First-principles data

Q: What does PBEsol give for Mn2Fe2N (Cmmm) (-2.25% uniaxial strain along [001], other dimensions held)?
A: The spin polarization ratio near the Fermi energy is 4.31 %, the maximum site-projected spin moment is 1.697 μ_B and the σ_uniaxial (tensile > 0) is -5.168 GPa.

Q: What does B3LYP give for cubic SrHfO3 (Pm-3m) (at 5 GPa)?
A: The calculated minimum direct band gap is 6.001 eV.
As measured, SrHfO3 (Pnma) has a band gap of 6.1 eV (film, spectroscopic ellipsometry).

Task: estimate the PBE result for ordered Sc0.5In0.5N (P3m1, no. 156) (+1.2% biaxial strain in the (0001) plane) (remark: without LO-TO splitting).
Answer: highest Γ-point phonon frequency 539 1/cm

Q: What does SevenNet-l3i5 (machine-learned potential) give for Li2LuInO4 (I-4m2, no. 119)?
A: The V/N is 11.6 A^3/atom.